DFT results

Formula & Space group & System & Method & Result & experimental value \\
\hline
monoclinic Sn5Si6 & C2/c & at p = 6 GPa & DFT (PBEsol) & cell parameter a 8.839 Å; lattice parameter b 8.495 Å; c 11.69 Å; calculated density 5.829 g/cm3; mean NN distance 2.539 Å; smallest first-neighbour distance of tin 2.683 Å & - \\
rhombohedral SnSb2Te4 & R-3m & -1.6% (0001) biaxial strain & rev-vdW-DF2 & cell parameter a 4.296 Å; c 42.28 Å; calculated density 6.433 g/cm3; mean NN distance 3.067 Å; smallest first-neighbour distance of tellurium 3.013 Å; maximum distance from Te to its first-shell neighbors 3.189 Å & unstrained SnSb2Te4 (R-3m): a = 4.296, c = 41.542 Å (powder X-ray diffraction at room temperature); unstrained SnSb2Te4 (trigonal, R-3m): density = 6.493 g/cm³ (calculated from lattice parameters) \\